Computed values

## C8H14ClGaN6S2 (P-1), gallium vacancy (V_Ga)
HSE results
trap level Et − Ev (0/−): 0.77 eV
trap depth Ec − Et (0/−): 1.50 eV

## α-GdB3O6 (1 0 -1), top layer 2 O, then B, from the bulk band edges
r²SCAN results
VBM depth below vacuum: 7.04 eV

## RuSi0.233Sc0.767 (Pm-3m), configurationally random alloy
r²SCAN results
mean atomic volume: 15.3 Å³/atom

## β-Si3N4, boron–vacancy defect pair (B_Si–V_N)
HSE results
remark: B_Si–v_N(-2) has rearranged away from the named sites
trap level Et − Ev (0/2−): 4.68 eV
trap depth Ec − Et (0/2−): 1.09 eV

## ferroelectric LiTaO3 (R3c), Hf on Li's site
DD-RSH-CAM results
PL FWHM (300 K, hole capture, initial charge +2): 0.68 eV

## KAg5S3 (P-62c), interstitial H
r2SCAN with HSE06 band edges results
trap level Et − Ev (+/0): 1.18 eV
trap depth Ec − Et (+/0): 0.03 eV

## AgGaSeS (1 1 0) (Cc), top layer S, then Ga and, on the other side, top layer Ag, then Se
r²SCAN results
γ_avg: 0.42 J/m²
mean direction-averaged surface stress (tensile positive): -0.1 N/m

## NbTe4 (P4/ncc)
r2SCAN+rVV10 results
mean atomic volume: 29.7 Å³/atom
experiment: NbTe4 (P4/mcc): volume 28.88 Å³/atom (diffraction)

## Cu2HgSnSe3S (Cm), nitrogen incorporated on the sulfur sublattice (N_S), at the allowed chemical potentials that minimize its formation energy
r2SCAN with HSE06 band edges results
energy of defect formation with the Fermi level at the gap centre: 3.07 eV

## m-HfO2, tin–copper defect pair (Sn_Hf–Cu_i)
HSE results
remark: some electrons of Sn_Hf–Cu_i(-3) may be the host's own; the host may rearrange around Sn_Hf–Cu_i(-3)
trap level Et − Ev (−/3−): 5.21 eV
trap depth Ec − Et (−/3−): 0.47 eV

## cubic Sc2O3 (Ia-3), F on O's site next to Mg on Sc's site
HSE results
pairing energy for Fermi energy at mid-gap (positive if bound): 0.52 eV
pairing energy for neutral defects (positive if bound): 5.10 eV

## ZnGaAlO4 (Imma), Eu on Zn's site, in the growth that favours it most
r2SCAN with HSE06 band edges results
charge-state +1 formation energy (EF at the VB maximum): -1.35 eV
charge-state 0 formation energy (EF at the VB maximum): 2.30 eV